ZnPr3C in Pm-3m by DFT (PBE) -> mean atomic volume 24.7 Å3/atom
ordered Ga0.75Al0.25N in Cm by DFT-LDA -> mean atomic volume 10.9 Å3/atom
NaP2SbSe6 in C2 by PBE+D3(BJ) -> mean atomic volume 26.0 Å3/atom
fcc In by DFT (r2SCAN) -> mean atomic volume 26.2 Å3/atom; vs measured: In (I4/mmm): volume = 26.14 Å³/atom (diffraction)
K4CuAgP2 in C2/m by SevenNet-l3i5 (machine-learned potential) -> mean atomic volume 27.9 Å3/atom
Al2VP3O12 in C2 by PBE+U -> mean atomic volume 14.2 Å3/atom
WCrN2 in P-3m1 by SevenNet-l3i5 (machine-learned potential) -> mean atomic volume 9.2 Å3/atom
ZnCu2GeSe4 in I-4 by PET-OMat-S+D3(BJ) (machine-learned potential) -> mean atomic volume 21.6 Å3/atom; vs measured: ZnCu2GeSe4 (I-42m): volume = 21.73 Å³/atom (diffraction)
Zr3Co8Al in R3m by DFT (PBE) -> mean atomic volume 13.3 Å3/atom
HfRuTiN3 in P3m1 by DFT (PBE) -> mean atomic volume 10.4 Å3/atom
GaIn5N6 in P-4m2 by PET-MAD-S 1.6+D3(BJ) (machine-learned potential) -> mean atomic volume 14.7 Å3/atom
ordered Ba0.5Sr0.5ZrO3 in P4/mmm, +1.6% uniaxial deformation along [100] by DFT (PBEsol) -> mean atomic volume 14.5 Å3/atom
IrTiO4 in Pmmm, -1% uniaxial deformation along [010] by DFT (PBE) -> mean atomic volume 10.8 Å3/atom
ZrSr2GeO6 in Fm-3m by DFT (PBEsol) -> mean atomic volume 12.4 Å3/atom
AlY3N4 in P-43m by DFT (PBE) -> mean atomic volume 16.2 Å3/atom
PbCl2 in Fm-3m, +3% uniaxial deformation along [110] by DFT (r2SCAN) -> mean atomic volume 28.8 Å3/atom; vs measured: unstrained PbCl2 (Pnma): volume = 25.91 Å³/atom (diffraction)
GaY3N4 in P3m1 by DFT (PBEsol) -> mean atomic volume 16.0 Å3/atom
La2BeSb2Te in P-6m2, at 1.5 gigapascals by PET-OMAD-S (machine-learned potential) -> mean atomic volume 36.0 Å3/atom
Zr3N4 in I-43d by DFT (r2SCAN) -> mean atomic volume 15.9 Å3/atom
ordered Mg0.5Cd0.5Te in P3m1, -3% uniaxial deformation along [11-20] by PET-MAD-S 1.6 (machine-learned potential) -> mean atomic volume 34.1 Å3/atom
Ba2SrTi3O9 in P4mm, -1.5% biaxial strain in the (100) plane by rigid-ion Morse (force field) -> mean atomic volume 12.4 Å3/atom
Ba3Ti2SnO9 in Cmm2 by DFT (r2SCAN) -> mean atomic volume 13.4 Å3/atom
AlW2N3 in Immm, at 12 gigapascals by DFT (PBE) -> mean atomic volume 9.2 Å3/atom
MgCaO2 in R-3m by rigid-ion Morse (force field) -> mean atomic volume 11.5 Å3/atom